- Al3Ga3Zn [R3, rhombohedral]: GGA-PBEsol average volume per atom 16.4 Å^3/atom
- BeTaB(112) slab [C2/m, monoclinic]: r2SCAN meta-GGA specific surface energy 3.37 J/m²
- Sn17Ge2 [P1]: r2SCAN meta-GGA enthalpy of formation 0.15 eV per atom
- beta-tellurium(IV) oxide [Pbca, orthorhombic]: HSE06+D3 calculated direct band gap 3.93 eV, calculated electronic band gap E_g with SOC included 3.83 eV, theoretical density 5.86 g cm⁻³, energy above the lowest-energy combination of other phases 10 meV atom⁻¹ [observed: optical gap = 3.7 eV (optical absorption), density = 5.9 g/cm³ (tellurite)]
- Y2TlTe4(0001) slab [R-3m, rhombohedral]: r²SCAN+rVV10 specific surface energy 0.16 J/m²
- BeGeN2 [Pmc21, orthorhombic], temperature: 300: Boltzmann equation in r²SCAN BTE-calculated mean phonon thermal conductivity κ_ph at 300 K using the r²SCAN functional 87.09 W/(m K), minimum over directions of the r2SCAN lattice thermal conductivity (LTC) at 300 K 65.2 W/(m K), lattice thermal conductivity anisotropy ratio κ_max/κ_min at 300 K (BTE, r2SCAN) 1.96, average frequency-normalised phonon linewidth at 300 K (Boltzmann transport, r2SCAN) 0.24 %, Wigner coherence term as a fraction of the total lattice thermal conductivity at 300 K (r2SCAN, Boltzmann transport) 0.11 %
- Pb3BiNiNb3O13 [P1]: r2SCAN meta-GGA enthalpy of formation -2.12 eV per atom
- Au6Sc5LuSb8 [I-4, tetragonal]: r²SCAN+rVV10 shear modulus 40 GPa, Young's modulus E 104 GPa
- Gd6Si3B [Amm2, orthorhombic]: r2SCAN meta-GGA enthalpy of formation -0.54 eV per atom
- ScV2MoC3H [R3m, rhombohedral]: r2SCAN meta-GGA 300 K resistivity of 8-nm-wide square nanowires calculated with the r²SCAN functional 102.7 uOhm cm
- magnesiochromite (magnesium chromite), temperature: 600: HSE06 hybrid DFT (remark: without scattering by spins) κ_ph at 600 K along the most thermally conductive direction, from the BTE at the HSE06 level 24.56 W/(m K), directionally averaged lattice thermal conductivity κ_L of the isotopically pure crystal at 600 K from the HSE06 phonon BTE 24.89 W/(m K), κ_L along a at 600 K (HSE06, BTE) 24.56 W/(m K), phononic thermal conductivity κ_ph parallel to the crystallographic b axis at 600 K from the BTE at the HSE06 level 24.56 W/(m K), lattice part of the thermal conductivity parallel to c at 600 K (Boltzmann transport theory, HSE06 hybrid DFT) 24.56 W/(m K)
- rutile niobium(IV) oxide: r2SCAN meta-GGA average volume per atom 11.8 Å^3/atom [observed: NbO2 (I41/a): volume = 11.68 Å³/atom (diffraction)]
- CsSb2Se4 [C2/m]: r2SCAN meta-GGA enthalpy of formation -0.51 eV per atom
- Sr3Ge2N2 [P21/m, monoclinic]: r²SCAN+rVV10, from the Fermi surface mean intraband plasma frequency 2.31 eV
- MgSb2S4 [R-3m, rhombohedral]: r²SCAN+rVV10 lowest optical phonon frequency ω_opt(Γ) 38 cm-1, ω_max(Γ) with LO–TO splitting 337 cm-1, mean infrared-active phonon frequency 83 cm-1
- Fe5B6 [Cmmm, orthorhombic]: r2SCAN meta-GGA average volume per atom 7.9 Å^3/atom
- Sn3In14Mg3Y4N24 [Cm, monoclinic]: r2SCAN meta-GGA theoretical density 6.25 g cm⁻³, energy above the lowest-energy combination of other phases 46 meV atom⁻¹, cohesive energy (E_coh) 4.21 eV per atom
- PtSiP(001) slab [P21/c, monoclinic]: r2SCAN meta-GGA specific surface energy 1.23 J/m²
- Sc7O2N5 [Immm, orthorhombic]: r²SCAN, for the best-conducting or the mean polarisation ħω_p of the lowest plasmon (most conductive polarisation or polarisation average) 1.98 eV
- Ni3Zn10O16 [Pmn21, orthorhombic]: r²SCAN+U total magnetic moment per atom 0.00 μB/atom
- CsVO3 (cesium vanadium trioxide) [Pbcm, orthorhombic]: r2SCAN meta-GGA average volume per atom 19.4 Å^3/atom [observed: volume = 19.11 Å³/atom (diffraction)]
- In2Nb6Mg [I4/mmm, tetragonal], spin-orbit: if heavy: r²SCAN with the coupling to phonons r2SCAN electronic specific heat coefficient γ, including any spin-orbit correction 29.75 mJ/(mol K²)
- ZnCdHg2S4 [Pmn21, orthorhombic], temperature: 300: r²SCAN+rVV10 lattice thermal conductivity κ_L in the c direction at 300 K from the phonon BTE with the r2SCAN functional 0.75 W/(m K)
- copper oxoselenite-II: r²SCAN+U shear modulus 30 GPa, Young's modulus E 78 GPa
- brannerite-type magnesium metavanadate [C2/m, monoclinic]: r²SCAN+U enthalpy of formation -2.54 eV per atom [observed: formation enthalpy = -526.19 kcal/mol (298 K)]
- Fe2SiS4 (iron thiosilicate) [P-42m, tetragonal], (210) slab: r2SCAN meta-GGA (remark: perhaps lowered by a distortion) specific surface energy 0.62 J/m²
- orthorhombic silver indium disulfide: r2SCAN meta-GGA average volume per atom 24.6 Å^3/atom [observed: volume = 24.22 Å³/atom (diffraction)]
- CoAl2 [Fm-3m]: GGA-PBEsol calculated bandgap energy 0.00 eV
- NbPo3 [Cmcm, orthorhombic], spin-orbit: if heavy: Eliashberg theory (on r²SCAN's linear response, with PBEsol's spin-orbit correction) r2SCAN superconducting transition temperature from isotropic Eliashberg theory including any spin-orbit correction 0.7 K, anisotropic Eliashberg Tc with the r2SCAN functional (incl. SOC correction, if any) 0.8 K, r2SCAN electron-phonon coupling constant λ including any spin-orbit correction 0.50, r2SCAN logarithmically averaged phonon energy ħω_log, with the spin-orbit coupling correction if any 10.0 meV, r2SCAN electronic specific heat coefficient γ, including any spin-orbit correction 8.70 mJ/(mol K²), r2SCAN London penetration depth λ_L in the clean limit, including any SOC correction 112 nm
- AlBaGe3 [I4mm, tetragonal]: GGA-PBEsol average volume per atom 22.6 Å^3/atom
- PHF4 (tetrafluorophosphorane) [Fmm2, orthorhombic]: r²SCAN+rVV10 enthalpy of formation -2.28 eV per atom
- NaK2SbSeS3 [Cm, monoclinic]: DD-r²SCANH with spin-orbit coupling bandgap difference (lowest direct − fundamental, DD-r2SCANH) 0.00 eV